Calculated properties

PBE gives a neutral vacant tellurium site in Cd3S2Te (No. 156) (24-atom supercell, -3% in-plane biaxial strain, (0001)-oriented in the ordered crystal's frame) a calculated widest gap near the Fermi level of 0.631 eV and a calculated gap between filled and empty levels of 0.631 eV.

r²SCAN gives Ge substituting for Sb (site 2 of 2) in InAl2GaAs3Sb (P1) (25% Ge) a calculated widest gap near the Fermi level of 0.714 eV and a calculated gap between filled and empty levels of 0.000 eV.

r²SCAN gives neutral antisite aluminum on the boron sublattice in AlBN2 (No. 160) (28-atom supercell) a calculated widest gap near the Fermi level of 3.729 eV and a calculated gap between filled and empty levels of 3.729 eV.

LDA gives a neutral F interstitial in ScAlN2 (R3m) (28-atom cell) a calculated widest gap near the Fermi level of 2.860 eV and a calculated gap between filled and empty levels of 0.000 eV.

TPSS predicts that Cs3BrI2 (No. 65) has a calculated widest gap near the Fermi level of 4.265 eV and a calculated gap between filled and empty levels of 4.265 eV.

HSE06@PBE predicts that neutral antisite zirconium on the germanium sublattice in zirconium orthogermanate (No. 65) (24-atom supercell) has a calculated widest gap near the Fermi level of 3.971 eV and a calculated gap between filled and empty levels of 3.971 eV.

Experimentally, undoped HfNCl (β, R-3m) has a band gap of 3.5 eV (indirect, approximate). HSE06@PBE gives a neutral N interstitial in HfNCl (R-3m) (under +1.6% of biaxial strain in the (0001) plane (on the ordered crystal's own axes), 24-atom cell) a calculated widest gap near the Fermi level of 1.635 eV, a calculated gap between filled and empty levels of 1.594 eV, a net spin moment of the cell of 1 μB and a largest spin moment on one atom of 0.191 μB.

Measurements on undoped GeTe (R3m) find an optical gap of 0.8 eV (crystalline, approximate absorption edge, probably Burstein-shifted above the true gap). r²SCAN predicts that an iodine substitutional on tellurium in rhombohedral germanium(II) telluride (on 1 of 16 sublattice sites) has a calculated widest gap near the Fermi level of 0.233 eV and a calculated gap between filled and empty levels of 0.000 eV.

PBEsol predicts that Cd4S3Se (No. 156) has a calculated widest gap near the Fermi level of 0.733 eV and a calculated gap between filled and empty levels of 0.733 eV.

HSE06 predicts that a neutral Ba vacancy (site 1 of 2) in Ba3MgNb2O9 (P-3m1) (30-atom cell) has a calculated widest gap near the Fermi level of 2.721 eV, a calculated gap between filled and empty levels of 0.000 eV, a net spin moment of the cell of 2 μB and a largest spin moment on one atom of 0.454 μB.

In the lab, GaAlO3 (alloy, R-3c) shows a band gap of 6.45 eV (film, XPS energy-loss onset). PBE+D3(BJ) predicts that a nitrogen substitutional on oxygen (next to 1 Al and 2 Ga) in GaAlO3 (No. 9) (on 1 of 24 sublattice sites) has a calculated widest gap near the Fermi level of 2.334 eV and a calculated gap between filled and empty levels of 1.026 eV.

PBEsol gives GaAl6Sb7 (No. 119) a calculated widest gap near the Fermi level of 0.910 eV and a calculated gap between filled and empty levels of 0.910 eV.

SCAN gives a neutral vacant magnesium site (site 1 of 2) in Mg2SnSiN4 (No. 82) (32-atom supercell) (remark: doubtful) a calculated widest gap near the Fermi level of 0.964 eV.

PBE predicts that MgZnSnGeO6 (No. 146) has a calculated widest gap near the Fermi level of 2.439 eV and a calculated gap between filled and empty levels of 2.439 eV.

In experiments on undoped Ga2O3 (C2/m), the band gap is 4.98 eV. r²SCAN predicts that a tin substitutional on gallium (4-fold site) in β-gallium sesquioxide (25% Sn doping) has a calculated widest gap near the Fermi level of 1.053 eV and a calculated gap between filled and empty levels of 0.000 eV.

Measurements on undoped ZnO (zinc blende, F-43m) find a band gap of 3.27 eV. PBEsol+D3 predicts that a nitrogen substitutional on oxygen in zinc-blende ZnO (6.25% N doping) has a calculated widest gap near the Fermi level of 0.529 eV and a calculated gap between filled and empty levels of 0.000 eV.

r²SCAN predicts that a neutral interstitial fluorine atom in NaLi3S2 (No. 227) (24-atom supercell) has a calculated widest gap near the Fermi level of 3.657 eV and a calculated gap between filled and empty levels of 0.000 eV.

As measured, undoped MgTiO3 (geikielite, R-3) has a band gap of 3.7 eV. WC predicts that a phosphorus substitutional on oxygen in ilmenite magnesium titanium trioxide (8.33% P doping) (remark: doubtful) has a calculated widest gap near the Fermi level of 0.936 eV.

PBE+D3(BJ) predicts that an arsenic substitutional on nitrogen (site 4 of 4) in In3Al2GaN6 (No. 8) (on 1 of 24 sublattice sites) has a calculated widest gap near the Fermi level of 0.214 eV and a calculated gap between filled and empty levels of 0.122 eV.

In experiments on undoped Si3N4 (P31c), the optical gap is 5.6 eV (powder, diffuse reflectance edge). r2SCANh gives a gallium substitutional on silicon (site 2 of 2) in alpha-trisilicon tetranitride (on 1 of 12 sublattice sites) a calculated widest gap near the Fermi level of 5.160 eV and a calculated gap between filled and empty levels of 0.000 eV.

HSE06 predicts that a neutral vacant aluminum site in In2GaAlN4 (No. 6) (32-atom supercell) (remark: doubtful) has a calculated widest gap near the Fermi level of 0.528 eV.

Measurements on BeSe (F-43m) find a band gap of 4.0 eV. HSE06@PBE gives zinc-blende beryllium selenide a calculated widest gap near the Fermi level of 3.441 eV and a calculated gap between filled and empty levels of 3.441 eV.

PBE0 gives KZnP (No. 194) (with -1% equibiaxial strain applied parallel to (0001)) a calculated widest gap near the Fermi level of 2.309 eV and a calculated gap between filled and empty levels of 2.309 eV.

PBEsol0 gives neutral antisite selenium on the sulfur sublattice in Cd4SSe3 (No. 8) (32-atom supercell) a calculated widest gap near the Fermi level of 2.209 eV and a calculated gap between filled and empty levels of 2.209 eV.

When undoped SnO (P4/nmm) is measured, the band gap is 0.7 eV. PBE+D3(BJ) gives a fluorine substitutional on oxygen in tin(II) oxide (No. 31) (on 1 of 16 sublattice sites) a calculated widest gap near the Fermi level of 1.167 eV and a calculated gap between filled and empty levels of 0.000 eV.

HSE06@PBE predicts that a neutral Se-on-Te antisite in MoSeTe (P-6m2) (24-atom cell) has a calculated widest gap near the Fermi level of 0.993 eV and a calculated gap between filled and empty levels of 0.993 eV.

Measurements on undoped CaTe (Fm-3m) find an optical gap of 4.1 eV. HSE06@PBE gives a sulfur substitutional on tellurium in NaCl-type calcium monotelluride (on 1 of 16 sublattice sites) a calculated widest gap near the Fermi level of 2.478 eV and a calculated gap between filled and empty levels of 2.478 eV.

Experiment gives undoped LiBaF3 (Pm-3m) an optical gap of 10.08 eV (single crystal, VUV absorption edge). HSE06@PBE gives Ca substituting for Ba in LiBaF3 (Pm-3m) (1 in 8) a calculated widest gap near the Fermi level of 9.044 eV and a calculated gap between filled and empty levels of 9.044 eV.

HSE06@PBE predicts that a neutral Al-on-Ga antisite (site 2 of 2) in InGa2AlO6 (R3) (40-atom cell) has a calculated widest gap near the Fermi level of 4.373 eV and a calculated gap between filled and empty levels of 4.373 eV.

Experimentally, P3N5 (amorphous) has an optical gap of 5.1 eV (film, approximate value). mBJ gives a silicon substitutional on phosphorus (5-fold site) in gamma-phosphorus(V) nitride (No. 44) (on 1 of 12 sublattice sites) (remark: doubtful: the k-points may have missed a band edge, or a crossing of bands) a calculated widest gap near the Fermi level of 4.048 eV.

Experimentally, MgZnO2 (alloy, P63mc) has a band gap of 4.5 eV (film). HSE06 gives a nickel substitutional on zinc (site 1 of 4) in MgZnO2 (No. 8) (25% Ni doping) (remark: doubtful) a calculated widest gap near the Fermi level of 2.375 eV and a calculated gap between filled and empty levels of 2.375 eV.

GFN1-xTB (tight binding) gives an arsenic substitutional on selenium (site 3 of 3) in W2SSe3 (No. 156) (16.7% As doping) a calculated widest gap near the Fermi level of 0.227 eV and a calculated gap between filled and empty levels of 0.000 eV.